monoclinic AgCu2Gd3O6 (space group C2/m) by MACE-MPA-0 (machine-learned potential) -> VRH shear modulus G 33.31 GPa, Hill-averaged Young's modulus 90.97 GPa, frequency of the highest optical mode at Γ in the computed cell 603.6 cm⁻¹, mixing enthalpy with respect to R-3m GdCuO2 and R-3m GdAgO2 13.35 meV/atom, polycrystalline Poisson's ratio ν (Hill average) 0.365, polycrystalline longitudinal sound velocity 4.878 km/s
cubic PdZr6Sb (space group Pm-3), fixed Ti6PdSb cell by DFT-PBEsol -> total EPC strength λ 0.315, electronic mean free path ℓ at 300 K 5.906 nm
monoclinic W2Mo2Se3S5 (space group Cm) by rVV10 -> frequency of the highest optical mode at Γ in the computed cell 413.9 cm⁻¹, mixing enthalpy with respect to P-6m2 MoWSe4 and P-6m2 MoWS4 -2.455 meV/atom
MgZn5Te6 (space group P-31m) by DFT-r2SCAN -> DOS within ~0.4 eV of EF 0.304 states/eV per atom
hexagonal Sn3Al2Ba (space group P6/mmm) by DFT-r2SCAN -> density 5.372 g/cm³, average nearest-neighbor distance ⟨dNN⟩ 3.070 Å, a-axis length 6.706 Å, lattice parameter c 4.345 Å, mean Al-site bond distance (CN = 6) 2.910 Å
tetragonal dimanganese phosphide (space group I4/mcm) by MS-PBEl -> mean atomic volume 10.6 Å3/atom [expt.: Mn2P (P-62m): volume 12.26 Å³/atom (diffraction)]
hexagonal AuLuGe (space group P63mc), [1-100] axis strained by +2%, remaining dimensions unchanged by PET-OMAD-S (machine-learned potential) -> strain energy Es 4.010 meV/atom, axial stress under uniaxial loading (tensile positive) 3.200 GPa
rhombohedral thallium bismuth disulfide (space group R-3m), P = 1 GPa by DFT-HSE06 -> computed lowest direct bandgap 0.825 eV [expt.: TlBiS2 (R-3m) at ambient pressure: band gap 0.4 eV]
cristobalite-type AlPO4 (space group I-4), +2.25% uniaxial strain along [100] by DFT-HSE06 -> lattice parameter c 7.350 Å, density 2.060 g/cm³, shortest P–neighbor distance in the first coordination shell 1.517 Å, mean transverse strain ε_trans 0.145 % [expt.: unstrained AlPO4 (phase not stated): density 2566 kg/m³, or 2.566 g/cm³ (298 K)]
orthorhombic RuTi3 (space group Immm), -2% isotropic strain within the (001) plane by DFT-r2SCAN -> DOS within ~0.2 eV of EF 1.012 states/eV per atom, Fermi-surface average of vF 2.755 10⁵ m/s, strain energy Es 12.11 meV/atom, mean biaxial stress (tension positive) -6.375 GPa
Al3InSe4 (space group Pm-3m) by SOGGA -> heat of formation -0.37 eV/atom
monoclinic Ca4Cd2SbAsBi2 (space group Cm) by RS-DDH -> computed electronic band gap 0.66 eV
BaInAl (space group I4/mmm) by PET-OMAD-S (machine-learned potential) -> C44 15.47 GPa, polycrystalline Poisson's ratio ν (Hill average) 0.252, polycrystalline longitudinal sound velocity 3.091 km/s, polycrystalline shear wave velocity 1.779 km/s, Debye temperature from elastic constants 188.0 K
rhombohedral calcium zirconium hexafluoride (space group R-3), fixed CaTiF6 cell by DFT-r2SCAN -> computed electronic band gap 7.90 eV
orthorhombic dicobalt carbide (space group Pnnm), -2.25% isotropic strain within the (001) plane by LAK -> computed electronic band gap 0.00 eV
orthorhombic ZrHf3CN3 (space group Pmm2) by r2SCAN-L -> mean atomic volume 11.9 Å3/atom